{"formula": "AgCd2GaO4", "sg": "I-4", "xc": "HSE06", "computed bandgap [eV]": 1.13}
{"formula": "HoFe2Ge2", "sg": "I4/mmm", "xc": "r2SCAN", "remark": "4f levels left out", "computed bandgap [eV]": 0.00, "experiment": "band gap 0 eV (metallic, no gap)"}
{"formula": "rhombohedral Al4C3", "sg": "R-3m", "xc": "DD-RSH-CAM", "computed bandgap [eV]": 2.32, "experiment": "band gap 3.0 eV (approximate value)"}
{"formula": "trigonal MgZn₃O₄ (magnesium zinc oxide)", "sg": "#156", "xc": "r2SCAN", "computed bandgap [eV]": 1.68, "experiment": "Mg0.25Zn0.75O (alloy, wurtzite, P63mc): band gap 3.8 eV (film, 300 K, optical absorption)"}